First-principles data

DFT-r2SCAN run on Bi4CoFe4 (I4/m) finished: atomic volume = 20.7 Å³/atom
r2SCAN+D3(BJ) run on TaCoS2 (P21/c), at 6 GPa (remark: doubtful) finished: atomic volume = 15.7 Å³/atom
Stillinger-Weber (force field) run on Cd6HgS3Te4 (R3m) finished: atomic volume = 29.8 Å³/atom
MACE-MPA-0 (machine-learned potential) run on Cd4ZnO5 (R3m), at 4 GPa finished: atomic volume = 15.4 Å³/atom
r2SCAN+D3(BJ) run on 1T-GeS2 finished: atomic volume = 19.6 Å³/atom [measured: GeS2 (I-42d): volume 22.88 Å³/atom (diffraction)]
DFT-r2SCAN run on In5As2P2Sb (P1), P1 configuration, 56% heteroatomic pairs finished: atomic volume = 28.5 Å³/atom
r2SCAN+D3(BJ) run on C10H6Se2 (P-1), +2% biaxial strain in the (001) plane finished: atomic volume = 12.0 Å³/atom [measured: unstrained C10H6Se2 (P-1): volume 12.25 Å³/atom (298 K, diffraction)]
DFT-r2SCAN run on InCu3BaS4 (Ama2) finished: atomic volume = 21.1 Å³/atom
PET-OMat-S (machine-learned potential) run on PtFe5Mn2 (P4mm) finished: atomic volume = 12.2 Å³/atom
DFT-PBEsol run on BaSrAg2P2 (P-3m1) finished: atomic volume = 23.8 Å³/atom
PET-OMAD-S+D3(BJ) (machine-learned potential) run on SbOBr (P4/nmm), +4.5% (001) biaxial strain (remark: doubtful: it relaxed to a cell whose proportions differ from the given one's by over 8%) finished: atomic volume = 19.0 Å³/atom
DFT-r2SCAN run on NbV15 (Cmmm) finished: atomic volume = 13.6 Å³/atom
r2SCAN+D3(BJ) run on C8H8OSe2 (P-1) finished: atomic volume = 10.8 Å³/atom
PET-OMat-S (machine-learned potential) run on Mn4CoAl5 (P4/mmm), -0.5% biaxial strain in the (001) plane finished: atomic volume = 12.9 Å³/atom
DFT-r2SCAN run on SrRaSTe (P2/m), Pm configuration, 67% heteroatomic pairs finished: atomic volume = 37.5 Å³/atom
r2SCAN+SOC run on Hf4Zr4Mo3WIr4 (P-43m), -1.5% biaxial strain in the (001) plane finished: atomic volume = 17.4 Å³/atom